r²SCAN run on Mn₄ON₂ (No. 137) finished: formation energy = -0.81 eV per atom
GGA-PBE run on NaScSe2 (Fd-3m) finished: formation energy = -1.57 eV per atom
r2SCAN+rVV10 run on MgSb2O4 (P42/mbc) finished: net magnetic moment = 0.00 μB per atom
r2SCAN+rVV10 run on AuAlTe2 (I-42d) finished: centre of the filled Au d states = -3.83 eV
r2SCAN+rVV10 run on RbSnF₃ (No. 160) finished: volume = 20.6 Å³ per atom [observed: RbSnF3 (P21/c): volume = 20.64 Å³/atom (296 K, diffraction)]
GGA-PBE run on LiGd₂VO₆ (No. 14) finished: net magnetic moment = 0.00 μB per atom
HSE run on CaMoF₆ (No. 225) finished: theoretical least direct gap = 2.27 eV, density = 2.78 g/cm³
r²SCAN run on Cs₂MgI₂Br₂ (No. 139) finished: theoretical band gap = 3.79 eV